Calculated properties

According to DFT-PBEsol, a neutral missing W atom (v_{W}) in tetragonal WTi₂Si₂ (P4/mbm) (30-atom cell, chemical potentials of the pure elements) has a formation energy E_f of 2.84 eV.

At the DFT-r2SCAN level, a tetragonal Sc₄YN₅(100) slab (I4/m) (3.6 Å thin film) shows an IP of 3.63 eV.

According to TASK, a neutral Zn antisite on the S site (Zn_{S}) (next to 1 Cd and 3 Zn) in monoclinic ordered Cd₀.₂₅Zn₀.₇₅S₀.₅Te₀.₅ (Pm) (32-atom supercell) has a calculated largest gap near EF of 0.301 eV and a calculated E_LUMO − E_HOMO of 0.301 eV.

According to r²SCAN+SOC, orthorhombic AlPt₂Sc₃ (Immm) (remark: doubtful: it includes the strain energy of another functional's geometry) has an E_f of -1.09 eV atom⁻¹.

At the DFT-PBEsol level, an orthorhombic Pt₂ScSi(110) slab (Cmcm) (3.4 Å thin film) shows a vacuum work function of 2.87 eV.

As measured, Sr2SnO4 (Cmce) has an optical gap of 4.6 eV (roughly, at an unstated temperature, by optical absorption). According to DSH, tetragonal distrontium stannate (P4₂/ncm) has a calculated largest gap near EF of 5.976 eV and a calculated E_LUMO − E_HOMO of 5.976 eV.

At the TM level, a neutral missing Sn atom (v_{Sn}) in cubic BiSnBa₂O₆ (Fm3̄m) (40-atom cell, chemical potentials of the pure elements) (remark: doubtful: it includes the strain energy of another functional's geometry) shows a formation energy E_f of 5.40 eV.

According to DFT-r2SCAN, an orthorhombic Zn₂MnN₃(110) slab (Cmc2₁) (9.4 Å thin film) (remark: not the ground state) has a calculated energy band gap of 0.19 eV.